## C₁₈H₁₆N₄O₂ (P1̄, No. 2), at 4 GPa
r2SCAN+D3(BJ) results
volume: 7.5 Å³ per atom
expt.: C18H16N4O2 (P-1) at ambient pressure: volume 9.43 Å³/atom (293 K, diffraction)

## Li3NbO4 (I4/mmm)
GW (G0W0@r2SCAN) results
calculated band gap: 2.81 eV